At the HSE06 level, Al1 Cd1 Ga1 Se3 Te1 (space group P1) (+1.5% biaxial strain in the (100) plane) shows a computed E_gap of 2.47 eV.

At the HISS level, Ti3CoIr2Al6 (space group Cmmm) shows a computed E_gap of 0.00 eV.

At the DD-r²SCANH level, ordered Sn0.875Ge0.125AsSe (space group P2) (at 4 GPa) shows a computed E_gap of 1.47 eV.

According to HISS, MgHg4Te5 (space group I-4m2) has a computed E_gap of 0.78 eV.

At the r2SCAN level, Zn2Ga2O5 (zinc gallium oxide) (space group R3m) (on the lattice of Cd2Ga2O5) shows a computed E_gap of 1.08 eV.

According to HSE06, B2 In1 N2 P1 (space group I-4m2) has a computed E_gap of 1.01 eV.

At the BLYP level, BaPd2Al3 intermetallic (space group P6/mmm) (on the lattice of BaCu2Al3) shows a computed E_gap of 0.00 eV.

At the HSE06+D3 level, 3R-molybdenum diselenide shows a computed E_gap of 1.46 eV. In experiments on MoSe2 (R3m), the optical gap is 1.54 eV (nanostructure, 1 layer, photoluminescence).

At the r²SCAN+D4 level, ordered InAs0.25Sb0.75 (space group Pmm2) shows a computed E_gap of 0.00 eV.

According to GW (G0W0 from r²SCAN), ordered Mg0.25Zn0.75S (space group P-4m2) has a computed E_gap of 3.93 eV. Experiment gives Mg0.25Zn0.75S (alloy, P63mc) a band gap of 3.95 eV (film, 300 K, optical transmission).

According to HSE06, C1 Mo1 N4 Nb4 (space group P3m1) has a computed E_gap of 0.00 eV.

According to HSE06, Ta4Pd intermetallic (space group Fmmm) has a computed E_gap of 0.00 eV.

According to HSE06, Ga5AlPBi5 (space group P3m1) has a computed E_gap of 0.00 eV.

According to rev-vdW-DF2, ordered Ga0.25Al0.75P0.5Sb0.5 (space group P-4m2) (+2% uniaxial strain along [001]) has a computed E_gap of 0.74 eV.

At the HSE06 level, As2 B1 Ga2 Sb1 (space group Imm2) shows a computed E_gap of 1.35 eV.

According to AM05, chalcopyrite silver gallium sulfide (+2.4% uniaxial strain along [110]) has a computed E_gap of 1.03 eV. As measured, unstrained AgGaS2 (I-42d) has a band gap of 2.62 eV (298 K).

At the PBEsol level, Al2 Ge1 Se1 (space group I-42d) (+1% biaxial strain in the (001) plane) shows a computed E_gap of 1.19 eV.

At the HSE06 level, wurtzite zinc sulfide (space group P63mc) (+6.75% shear strain between [1-100] and [0001]) shows a computed E_gap of 3.21 eV. In experiments on unstrained ZnS (2H, P63mc), the band gap is 3.91 eV (2 K, gap at Gamma).

According to DD-RSH-CAM, HfPt2Se6 (space group R-3) has a computed E_gap of 1.33 eV.

At the HISS level, ordered Mg0.75Zn0.25Se0.75Te0.25 (space group Pm) (on the lattice of Cd3ZnSe3Te) shows a computed E_gap of 3.00 eV.

According to HISS, Ti2PtAl3 intermetallic (space group R-3m) has a computed E_gap of 0.00 eV.

At the r2SCAN level, La2ScInO6 (lanthanum scandium indium oxide) (space group R-3) shows a computed E_gap of 4.89 eV.

According to DD-r²SCANH, F2 S1 Sr2 (space group P-3m1) has a computed E_gap of 5.86 eV.

According to optB86b-vdW, BeZn2O3 (beryllium zinc oxide) (space group Imm2) has a computed E_gap of 1.78 eV.

According to rVV10, Bi2 Ge2 S5 (space group P-3m1) has a computed E_gap of 0.64 eV.

At the r2SCAN level, Ba4 Br1 F1 P2 (space group P2/m) shows a computed E_gap of 1.25 eV.

At the r²SCAN+rVV10+SOC level, NbTiMo4 (space group Cmmm) shows a computed E_gap of 0.00 eV.

At the evGW0@r²SCAN level, wurtzite zinc telluride shows a computed E_gap of 2.62 eV. As measured, ZnTe (P63mc) has a band gap of 2.3 eV (nanostructure, micro-photoluminescence of single nanowires at room temperature).

At the r2SCAN level, NiAuCu2 (space group R3m) shows a computed E_gap of 0.00 eV.

At the HSE06 level, hexagonal WSi2 (space group P6222) (+1% uniaxial strain along [1-100]) shows a computed E_gap of 0.43 eV. Experimentally, WSi2 (hexagonal, P6222) has a band gap of 0.4 eV (film, from temperature dependence of resistivity, resistivity versus temperature).

At the HSE06 level, Na2WO4 (space group I-42m) shows a computed E_gap of 6.25 eV.

At the GW (G0W0 from PBEsol) level, Ba2HfO4 (barium hafnium oxide) (space group I4/mmm) shows a computed E_gap of 4.68 eV.